Calculated properties

crystal, symmetry, case, functional, result, measured
NbO4Sb, #2, -, r2SCAN meta-GGA, formation enthalpy -2.24 eV atom⁻¹, -
CdCu2Te4Ti, #111, -, HSE06 hybrid DFT, computed Eg^dir 2.07 eV, -
AuH2Hg2K, #71, -, r²SCAN+rVV10, mean atomic volume 21.8 Å^3/atom, -
pyrochlore Ge2O7Y2, #227, "temperature: 300, grain: 20", Boltzmann equation in r²SCAN, "lattice thermal conductivity (κxx + κyy + κzz)/3 at 300 K (r2SCAN, BTE) 7.63 W m-1 K-1; r2SCAN BTE phonon thermal conductivity κph in the direction of poorest heat conduction at 300 K 7.63 W m-1 K-1; max-to-min anisotropy ratio of the phonon thermal conductivity at 300 K from r²SCAN BTE calculations 1.00; r2SCAN BTE mode-averaged phonon linewidth normalized by frequency at 300 K 2.3 %; coherence fraction κC/(κP + κC) at 300 K from r2SCAN BTE calculations 8 %; r2SCAN lattice thermal conductivity at 300 K for a grain size of 20 nm 2.9 W m-1 K-1", -
BiCa2, #139, -, r2SCAN meta-GGA, mean atomic volume 33.1 Å^3/atom, volume 30.71 Å³/atom (diffraction)
NaZr2Pt3Sb3, Imm2, -, r²SCAN+rVV10, formation enthalpy -0.97 eV atom⁻¹, -
CaMgAs2O7, C2, -, HSE06 hybrid DFT, computed Eg^dir 5.55 eV, -
Sn2TeI2, R-3m, -, r2SCAN meta-GGA, "electron effective mass for density of states calculations 0.34 mₑ; electron effective mass in the lightest direction 0.22 mₑ; heaviest principal electron mass 1.09 mₑ; energy of the next band above the CBM at the same k-point, relative to the CBM 0.42 eV; m*_DOS,h 0.30 mₑ; lowest hole effective mass in any crystal direction 0.24 mₑ", -
LiIr2Sn, Fm-3m, -, r2SCAN meta-GGA, net magnetic moment μ 0.00 Bohr magnetons per atom, -
Li2RuSi, R-3m, -, r2SCAN meta-GGA, mass density 4.56 g/cc; E_hull (compound itself excluded from the hull) 15 meV/atom; cohesive energy Ec 3.98 eV atom⁻¹; density of states at the Fermi level 0.18 per eV per atom, -
GeP2S6Zn, #146, -, r2SCAN meta-GGA, mean atomic volume 22.1 Å^3/atom, -
AsO5V, #85, -, G0W0@r²SCAN, minimum direct band gap Eg (G0W0 on r2SCAN) 4.19 eV; offset of the smallest direct gap above the band gap in G0W0 starting from r2SCAN 0.09 eV, -
Ga3NbO14Ra3Si2, #150, -, r2SCAN meta-GGA, mass density 6.13 g/cc; E_hull (compound itself excluded from the hull) -15 meV/atom; cohesive energy Ec 5.80 eV atom⁻¹, -
Ac2AlO6Sc, #225, -, r²SCAN+rVV10, mean atomic volume 12.4 Å^3/atom, -
Tc4W, #87, -, r2SCAN meta-GGA, mean atomic volume 14.7 Å^3/atom, -
AgBr3Pb, #161, -, r²SCAN+rVV10, formation enthalpy -0.77 eV atom⁻¹, -